formula & symmetry & case & measured & functional & remark & result \\
\hline
Ta3TiW2C3 & P3m1 & - & - & PET-OMat-S (machine-learned potential) & doubtful: the cell is unstable against strain in DFT & arithmetic mean of the Voigt and Reuss shear moduli 117.9 GPa; Hill Young's modulus E_H 303.4 GPa; elastic stiffness constant C11 436.9 GPa; elastic stiffness constant C12 125.0 GPa; elastic stiffness constant C13 141.3 GPa; elastic stiffness constant C33 445.1 GPa \\
CaO6Pb2W & C2/m & - & - & PBEsol & doubtful: the cell and its end members may not have kept one structure & mixing energy relative to Ca3WO6 and Pb3WO6 in the C2/m structure -43.07 meV/atom \\
GeSi2Sn & P3m1 & (10-10) in-plane biaxial strain of -1% & - & SCAN+rVV10 & - & mean density of states in a window of roughly ±0.2 eV centred on E_F 0.092 states/eV per atom \\
Ag2Ru5 & I4/mmm & with the lattice vectors of Ag2Cu5 & - & PBEsol+DMFT & - & computed energy gap 0.0 eV \\
AsIn4NP2 & Cm & - & - & r2SCAN & - & volume 23 Å³ per atom \\
epsilon-OTi & - & - & - & MN15-L & - & mean density of states in a window of roughly ±0.2 eV centred on E_F 0.089 states/eV per atom \\
Cs2KCuF6 & Fm-3m & -0.8% biaxial strain in the (111) plane & - & PBEsol+D3(BJ) & - & maximum atom-resolved spin moment 1.126 μB \\
Al2SeTe3Zn & P1 & -2.25% strain applied along the [001] axis & - & r2SCAN & - & energy relative to the unstrained structure 2.781 meV/atom; axial stress under uniaxial loading (tensile positive) -1.345 GPa \\
AgAlTe2 & I-42d & at 8 GPa & AgAlTe2 (chalcopyrite, I-42d) at ambient pressure: a = 6.309, c = 11.85 Å (298 K) & r2SCAN & - & a-axis length 6.138 Å; c 11.50 Å; density 5.980 g/cm^3; avg. NN distance r_NN 2.572 Å; shortest Ag–neighbor distance in the first coordination shell 2.670 Å; maximum distance from Ag to its first-shell neighbors 2.670 Å \\
MoCo8 & I4/mmm & - & - & HSE06 & - & volume 12 Å³ per atom \\
LaYO3 & P3m1 & -2.25% biaxial strain in the (0001) plane, other dimensions held & - & PET-OMat-S (machine-learned potential) & - & energy relative to the unstrained structure 17.12 meV/atom; average of the two in-plane principal stresses (tension taken as positive) -8.399 GPa \\
BeBiLi & P6_3mc & - & - & r2SCAN & - & in-plane (⊥ c) lattice thermal conductivity at 300 K 5.713 W/(m·K) \\
CHf2N3Ti2 & Imm2 & - & - & HSE06 & doubtful: it includes the strain energy of another functional's geometry & formation energy -1.6 eV per atom \\
AlPd7 & Fm-3m & - & - & vdW-DF3-opt1 & - & formation energy -0.3 eV per atom \\
Ta3V2 & R-3m & - & - & HSE06 & - & frequency of the lowest Γ-point optical mode (negative values denote imaginary frequencies) 107.0 1/cm \\
N2TaW & P3m1 & with the lattice vectors of WMoN2 & - & PBEsol & - & bulk resistivity × MFP, basal plane 8.982 10⁻¹⁶ Ω m²; product of resistivity and electron mean free path along the c direction 10.93 10⁻¹⁶ Ω m² \\
Al3PSb2 & P3m1 & - & - & HSE06 & - & frequency of the lowest Γ-point optical mode (negative values denote imaginary frequencies) 50.91 1/cm \\
Br3Cu2IK6 & C2 & - & - & HSE06 & without LO-TO splitting & highest optical phonon frequency at Γ 127 1/cm \\
Ni2AuSi & P4/mmm & on the lattice of Ni2AuGa & - & WC & doubtful & mean density of states in a window of roughly ±0.2 eV centred on E_F 0.792 states/eV per atom; maximum atom-resolved spin moment 0.000 μB \\
InPtTi2 & P4/mmm & - & - & PBEsol & - & elastic stiffness constant C13 133.3 GPa; elastic stiffness constant C33 212.4 GPa; elastic stiffness constant C44 88.64 GPa; isotropic Poisson ratio (VRH) 0.353; polycrystalline longitudinal elastic wave velocity v_l 4.687 km s⁻¹; polycrystalline shear wave velocity 2.236 km s⁻¹ \\
AlI3Na2 & Immm & - & - & LDA & - & volume 32 Å³ per atom \\
LaMg2Pd2 & I4/mmm & - & - & PET-OMat-S (machine-learned potential) & - & elastic stiffness constant C44 12.33 GPa; isotropic Poisson ratio (VRH) 0.394; polycrystalline longitudinal elastic wave velocity v_l 3.805 km s⁻¹; polycrystalline shear wave velocity 1.590 km s⁻¹; Debye temperature (elastic) 191.6 K \\
hexagonal-diamond Ge & P6_3/mmc & (11-20) in-plane biaxial strain of +2.4% & unstrained Ge (Fd-3m): volume = 22.63 Å³/atom (diffraction) & SevenNet-l3i5 (machine-learned potential) & - & volume 25 Å³ per atom \\
Cd5HgS3Se3 & P3m1 & - & - & PBE0 & - & volume 27 Å³ per atom \\
MgPt4PdSb & P4/mmm & - & - & HSE06 & - & mean density of states in a window of roughly ±0.2 eV centred on E_F 0.294 states/eV per atom; arithmetic mean of the Voigt and Reuss shear moduli 73.65 GPa; Hill Young's modulus E_H 194.6 GPa; elastic stiffness constant C11 252.3 GPa; elastic stiffness constant C12 147.3 GPa; elastic stiffness constant C13 146.4 GPa \\
Cs3I4Rb & Cmmm & - & - & r2SCAN & without LO-TO splitting & highest optical phonon frequency at Γ 70 1/cm \\
Cs2BaPtO4 & I-4m2 & - & - & HSE06 & doubtful & computed direct gap E_g,dir 0.693 eV \\
HfIr7 & Fm-3m & - & - & GFN1-xTB (tight binding) & - & volume 16 Å³ per atom \\
InLa2NSc & P4/mmm & - & - & r2SCAN+SOC & - & volume 24 Å³ per atom \\
In5P4Sb & I-4 & - & - & HSE06 & - & volume 27 Å³ per atom \\
AlPt2Ti & Fm-3m & - & - & r2SCAN & - & formation energy -1.0 eV per atom \\
GeSr2Zn3 & Pmm2 & - & - & HSE06 & - & mean density of states in a window of roughly ±0.2 eV centred on E_F 0.374 states/eV per atom \\